First-principles data

Within GGA-PBE, NbTaNaKO6 in Pmmm, no. 47 is found to have a formation energy of -2.60 eV atom⁻¹. Within PET-OMat-S (machine-learned potential), Ti4GeCSn2 in Pm is found to have a formation energy of -0.07 eV atom⁻¹. Within GGA-PBEsol, B-diniobium pentoxide in C2/c, no. 15 (remark: doubtful: it includes the strain energy of another functional's geometry) is found to have a formation energy of -2.76 eV atom⁻¹. Experiment gives Nb2O5 (phase not stated) a formation enthalpy of -463.2 kcal/mol, or -2.869 eV/atom (298 K). Pb2Sn2TeSSe2 in P4/mmm was studied in PET-OMat-S (machine-learned potential), where its formation energy equals -0.43 eV atom⁻¹. Within PW91, Bi2O2Te in R3m (remark: doubtful: it includes the strain energy of another functional's geometry) is found to have a formation energy of -0.63 eV atom⁻¹. Si3Sb4 in P63 was studied in GGA-PBEsol, where its formation energy equals 0.37 eV atom⁻¹. Within LAK, Sn2SeTe3 in P3m1, no. 156 (remark: doubtful: it includes the strain energy of another functional's geometry) is found to have a formation energy of 0.11 eV atom⁻¹. Within GGA-PBEsol, ZrSnSi2O8 in P3m1, no. 156 is found to have a formation energy of -2.39 eV atom⁻¹. CdTe in P63/mmc was studied in GGA-PBE, where its formation energy equals -0.26 eV atom⁻¹. When CdTe (F-43m) is measured, the formation enthalpy is -93 kJ/mol. LiAlS2 in P3m1 was studied in LDA, where its formation energy equals -1.29 eV atom⁻¹. Within vdW-DF-cx, W2HfN3 in P-3m1, no. 164 (remark: doubtful: it includes the strain energy of another functional's geometry) is found to have a formation energy of -0.83 eV atom⁻¹. In4PAs2Sb in P3m1 (P3m1 order with 10% unlike pairs) was studied in GGA-PBEsol, where its formation energy equals -0.13 eV atom⁻¹. gamma-CuTi was studied in AM05, where its formation energy equals -0.14 eV atom⁻¹. As measured, it has a formation enthalpy of -19.2 kJ/mol (powder, high-temperature calorimetry). Within SevenNet-0 (machine-learned potential), Au2Zn2O5 in P-3m1, no. 164 (remark: doubtful: it includes the strain energy of another functional's geometry) is found to have a formation energy of -0.36 eV atom⁻¹. Within PET-OMAD-S+D3(BJ) (machine-learned potential), ScGaAl2N4 in P-42m is found to have a formation energy of -1.32 eV atom⁻¹. Within r²SCAN, NiTiSi in P-62m, no. 189 is found to have a formation energy of -0.72 eV atom⁻¹. low-cristobalite AlPO4 in C2221 was studied in GGA-PBE, where its formation energy equals -2.63 eV atom⁻¹. Experiment gives AlPO4 (phase not stated) a formation enthalpy of -1733.8 kJ/mol (single crystal, 298 K). Within LDA, MgPbSe2 in P3m1, no. 156 (remark: doubtful: it includes the strain energy of another functional's geometry) is found to have a formation energy of -0.76 eV atom⁻¹. Within LDA, NbScH2 in Pmmm, no. 47 (remark: doubtful: it includes the strain energy of another functional's geometry) is found to have a formation energy of -0.44 eV atom⁻¹. Within GGA-PBEsol, Zn3CdMg2O6 in R3, no. 146 is found to have a formation energy of -1.78 eV atom⁻¹. Zr2BiNaO6 in P4mm, no. 99 was studied in GGA-PBE, where its formation energy equals -2.57 eV atom⁻¹. Y2Sc2InN5 in R3m was studied in GGA-PBE, where its formation energy equals -1.35 eV atom⁻¹. Au2NaCs in P4/mmm, no. 123 was studied in PET-OMat-S (machine-learned potential), where its formation energy equals -0.27 eV atom⁻¹. NbGaSe2Te2 in P-6m2, no. 187 was studied in rev-vdW-DF2, where its formation energy equals -0.25 eV atom⁻¹. MgSn2O5 in Cmcm was studied in GGA-PBE (remark: doubtful: it includes the strain energy of another functional's geometry), where its formation energy equals -1.88 eV atom⁻¹. Within PET-OMAD-S (machine-learned potential), Zn3InPAs2 in P-6m2 is found to have a formation energy of -0.05 eV atom⁻¹. Within PBE+D3(BJ), RuTa3S7Se in P3m1, no. 156 is found to have a formation energy of -0.92 eV atom⁻¹. GaInS2 in R3m, no. 160 was studied in PET-MAD-S 1.6+D3(BJ) (machine-learned potential), where its formation energy equals -0.77 eV atom⁻¹. Ta3Ga2 in P4/mbm was studied in PW91 (remark: doubtful: it includes the strain energy of another functional's geometry), where its formation energy equals -0.23 eV atom⁻¹. Sn3AlV12 in Pmmm, no. 47 was studied in GGA-PBE, where its formation energy equals -0.08 eV atom⁻¹. Rb2ClBr in P4mm, no. 99 was studied in LDA, where its formation energy equals -2.32 eV atom⁻¹. Within PW91, lithium manganese(II) phosphate in R-3, no. 148 (remark: not the ground state) is found to have a formation energy of -2.13 eV atom⁻¹.